Within HSE06, monoclinic Na2TaSbO6 (P2_1/m, monoclinic) is found to have a calculated Eg (direct) of 4.40 eV.

tetragonal SrPbS2 (P4/mmm, tetragonal) was studied in HSE06, where its calculated Eg (direct) equals 1.29 eV.

Li3NbO4 (Cmcm) was studied in HSE06, where its calculated Eg (direct) equals 4.45 eV.

beta-CuI (P-3m1, trigonal) was studied in r2SCAN+rVV10, where its calculated Eg (direct) equals 2.08 eV. Experiment gives CuI (F-43m) a band gap of 3.0 eV (approximate).

Within HSE06, trigonal NaBaLuF6 (P312, trigonal) is found to have a calculated Eg (direct) of 8.65 eV.

CaPb4(PO4)3(OH) (P63) was studied in HSE06, where its calculated Eg (direct) equals 5.39 eV and its bandgap calculated with spin–orbit coupling (SOC) equals 4.81 eV.

Within HSE06, PaBO4 (I41/amd) is found to have a calculated Eg (direct) of 4.38 eV.

M′-type SmTaO4 was studied in HSE06 (remark: 4f levels left out), where its calculated Eg (direct) equals 6.02 eV. As measured, SmTaO4 (C2/c) has an optical gap of 3.68 eV (diffuse reflectance).

Within HSE06, LuY2ScCl6 (Cm) is found to have a calculated Eg (direct) of 1.34 eV.

Within HSE06, rhombohedral Li4(CN2)F2 (R-3m, rhombohedral) is found to have a calculated Eg (direct) of 5.53 eV, a calculated density of 1.93 g cm⁻³ and a ΔE vs. competing phases of 31 meV per atom.

fluorite CdF2 was studied in HSE06, where its calculated Eg (direct) equals 5.83 eV. Experimentally, CdF2 (Fm-3m) has a smallest direct gap of 8.7 eV.

Within HSE06, tetragonal RaAgTeF (P4/nmm, tetragonal) is found to have a calculated Eg (direct) of 2.21 eV.